Calculated properties

Compound, Symmetry, System, Functional, Remark, Volume [Å³/atom], lab value
Na4LuCrO5, Cmcm, -, PBE+U, -, 14, -
zinc-blende ZnS, -, under biaxial strain of -2% in the (111) plane, GGA-PBE, -, 20, unstrained ZnS (F-43m): volume 19.78 Å³/atom (diffraction)
ScB12, Fm-3m, -, GGA-PBEsol, -, 8, volume 7.80 Å³/atom (diffraction)
1T-titanium diselenide, -, at 1.5 GPa, optB88-vdW, -, 22, TiSe2 (P-3m1) at ambient pressure: volume 21.60 Å³/atom (diffraction)
cubic perovskite KMgF3, Pm-3m, +2.4% biaxial strain in the (001) plane, GGA-PBE, -, 14, unstrained KMgF3 (Pm-3m): volume 12.67 Å³/atom (diffraction)
cubic PbSnHfTiO6, "F-43m, no. 216", -, MACE-MPA-0 (machine-learned potential), -, 13, -
orthorhombic PbSe (lead selenide), "Cmcm, no. 63", -, DFT-LDA, -, 27, "PbSe (Fm-3m): volume 28.45 Å³/atom (120 K, diffraction)"
Sn2SSe3, P3m1, +1% biaxial strain in the (0001) plane, PET-OMat-S+D3(BJ) (machine-learned potential), -, 25, -
SnCSe4, C2, at 7.5 GPa, GGA-PBEsol, -, 19, -
Ta2O5, Pbam, -, MACE-MPA-0+D3(BJ) (machine-learned potential), doubtful: it relaxed to a cell whose proportions differ from the given one's by over 8%, 17, Ta2O5 (Pmmm): volume 12.73 Å³/atom (diffraction)
NaCrTeS4, P2/m, -, GGA-PBE, -, 24, -
rhombohedral ordered Ga0.5Al0.5N, "R-3m, no. 166", at 6 GPa, PET-OMat-S (machine-learned potential), -, 9, -
hexagonal ordered InGa0.5Al0.5S3, "P-6m2, no. 187", -, SevenNet-0 (machine-learned potential), -, 22, -
rock-salt tin telluride, "Fm-3m, no. 225", -, GGA-PBEsol, -, 31, volume 31.45 Å³/atom (diffraction)
In4AlP3Sb2, Cm, -, PBEsol+D3(BJ), -, 27, -
cubic Mo4InSe8, "F-43m, no. 216", -, PET-OMat-S (machine-learned potential), -, 22, -